Calculated properties

CoIr2 in C2/c, (001) surface, 4.3 Å film
functional: r2SCAN meta-GGA
D(E) averaged from about 0.2 eV below to about 0.2 eV above EF: 1.288 states/eV per atom
spin polarization ratio near the Fermi energy: -4.79 %

(0001) beta-tin(IV) nitride surface, slab thickness = 5.2 Å
functional: DFT (PBEsol)
ionization potential: 5.66 eV
expt.: Sn3N4 (Fd-3m): ionisation energy = 5.9 eV (film)

(010) tantala surface in Pmmn, slab thickness = 19.7 Å
functional: HSE06@PBE
conduction band minimum below the vacuum level: 3.94 eV
expt.: Ta2O5 (phase not stated): electron affinity = 3.2 eV

WCo3 in Pm-3m, neutral boron interstitial, 32 atoms per supercell
functional: DFT (PBE)
D(E) averaged from about 0.4 eV below to about 0.4 eV above EF: 0.788 states/eV per atom
spin polarization ratio near the Fermi energy: -5.84 %
net spin magnetization integrated over the cell: 3.024 μ_B
largest single-site spin moment (m_max): 0.224 μ_B

MoAlSi in P3_212
functional: r2SCAN meta-GGA
D(E) averaged from about 0.2 eV below to about 0.2 eV above EF: 0.485 states/eV per atom

Cu3AsSe4 in Fmm2
functional: r2SCAN meta-GGA
unit cell dimension a: 7.869 Å
b-axis lattice constant: 7.870 Å
lattice parameter c: 11.07 Å
calculated density: 5.635 g/cm^3
mean NN distance: 2.393 Å
As–neighbour distance averaged over the 4 closest atoms: 2.455 Å
expt.: Cu3AsSe4 (sphalerite): density = 5.61 g/cm³ (experimental)

(010) BiSbSTe2 surface in Cm, slab thickness = 6.3 Å
functional: DFT (PBEsol)
mean NN distance: 2.728 Å
separation of the film's two opposite outermost atomic planes: 5.225 Å
minimum atomic pair distance r_min: 2.506 Å

Mg4H2O5 in P-3m1, 2D sheet, 2L
functional: DFT-LDA
ionization potential: 3.84 eV

Cu2STe in P4mm, sheet, 2 layers
functional: DFT-LDA
remark: doubtful
electron work function: 4.99 eV

(110) CsCl-type ScAl surface, slab thickness = 11.8 Å
functional: RPBE
remark: doubtful: it includes the strain energy of another functional's geometry
specific surface energy: 1.16 J/m²

(110) zinc-blende aluminium phosphide surface in F-43m, slab thickness = 5.8 Å
functional: PBE+D3(BJ)
specific surface energy: 1.21 J/m²

ordered InAl0.5Ga0.5O3 in Cm
functional: MACE-MPA-0+D3(BJ) (machine-learned potential)
arithmetic mean of the Voigt and Reuss shear moduli: 59.43 GPa
Hill-averaged Young's modulus: 155.9 GPa
highest zone-center phonon frequency of the computed cell: 739.1 cm⁻¹
ΔE_mix vs. C2/m InGaO3 and C2/m InAlO3: 6.554 meV per atom
Poisson's ratio νH in the Hill approximation: 0.312
polycrystalline longitudinal sound velocity: 6.168 km s⁻¹

dhcp aluminum
functional: PBEsol+D3(BJ)
mean atomic volume: 15.7 Å^3/atom
expt.: Al (Fm-3m): volume = 16.41 Å³/atom (diffraction)

(010) NbMo5 surface in Cmmm, slab thickness = 8.9 Å
functional: DFT (PBEsol)
D(E) averaged from about 0.2 eV below to about 0.2 eV above EF: 0.864 states/eV per atom

ZnPbCl6, 2D sheet
functional: HSE06@PBE
ionization potential: 9.02 eV

(100) ordered Ga0.2Al0.8Sb surface in Imm2, slab thickness = 8.7 Å
functional: PBE+D3(BJ)
computed smallest valence-to-conduction band gap at the same k-point: 0.811 eV
expt.: Ga0.2Al0.8Sb (alloy, F-43m): band gap = 1.49 eV (300 K, cast ingot, p-type 8.6e17 to 2.8e18 cm-3, optical)

Mo5Se7Te3 in Cm, sheet, 2 layers
functional: PBE+D3(BJ)
cleaving energy: 0.60 J/m²

BaSrRuSnO6 in I-4
functional: DFT-LDA
enthalpy of formation: -2.29 eV atom⁻¹

Tl3SbS3 in R3m, neutral thallium vacancy, vs. pure elements, 28 atoms/cell
functional: r2SCAN meta-GGA
defect formation enthalpy ΔHf: 1.80 eV

ordered Si1.5Ge1.5N4 in R-3m
functional: MACE-MPA-0 (machine-learned potential)
arithmetic mean of the Voigt and Reuss shear moduli: 205.7 GPa
Hill-averaged Young's modulus: 483.0 GPa
highest zone-center phonon frequency of the computed cell: 884.7 cm⁻¹
ΔE_mix vs. Fd-3m Si3N4 and Fd-3m Ge3N4: -30.16 meV per atom
Poisson's ratio νH in the Hill approximation: 0.174
Vickers hardness predicted by an empirical model: 31.06 GPa

(311) body-centered cubic molybdenum surface, slab thickness = 4.7 Å
functional: spline MEAM (force field)
specific surface energy: 3.08 J/m²
expt.: Mo (Im-3m): mean surface energy = 1.96 J/m² (solid-vapor, at the melting point)

Hf2ZrNbN4 in Cmmm, nitrogen-site fluorine (next to 4 Hf, 1 Nb and 1 Zr), 1 in every 16 substituted
functional: r2SCAN meta-GGA
D(E) averaged from about 0.4 eV below to about 0.4 eV above EF: 0.326 states/eV per atom

ordered Si0.25Ge0.75O2 in P3m1
functional: r2SCAN+D3(BJ)
mean atomic volume: 19.6 Å^3/atom

ordered MoS1.5Se0.5 in C2/m, 2D sheet, 2L
functional: MACE-MPA-0+D3(BJ) (machine-learned potential)
cleaving energy: 0.56 J/m²

Sb2S3 in C2/m, sheet, 1 layer
functional: PBEsol+D3
ionization potential: 6.00 eV

cadmium telluride, (110) slab, approx. thickness 14 Å, S instead of the outermost Te
functional: DFT (PBEsol)
computed bandgap energy: 0.83 eV

BaS, (110) film, about 11 Å thick, with Ca for the outermost Ba
functional: DFT (PBE)
ionization potential: 4.49 eV

Cd3Br2Cl4 in P-1
functional: PBE+D3(BJ)
calculated density: 4.424 g/cm^3
mean NN distance: 2.678 Å
unit cell dimension a: 6.493 Å
b-axis lattice constant: 6.751 Å
lattice parameter c: 6.757 Å
Cl–neighbour distance averaged over the 3 closest atoms: 2.664 Å

FePtGa2 in P4/mmm, (110) surface, 10.5 Å film
functional: PW91
remark: doubtful
D(E) averaged from about 0.2 eV below to about 0.2 eV above EF: 0.686 states/eV per atom

B2 CoFe, cobalt-site nickel, 1 in every 16 substituted
functional: DFT (PBE)
unit cell dimension a: 2.842 Å
average bond length at the dopant site (8 nearest neighbors): 2.479 Å
volume change per atom: 0.043 %

KBa2AsBr2 in Amm2, Ca substituting for Ba, 1 in 8
functional: DFT (PBEsol)
remark: doubtful: it includes the strain energy of another functional's geometry
substitutional energy: 0.32 eV

ordered In0.5Ga0.5N, (11-20) slab, film thickness ~8 Å, plane indexed on the ordered lattice
functional: DFT (PBEsol)
conduction band minimum below the vacuum level: 4.69 eV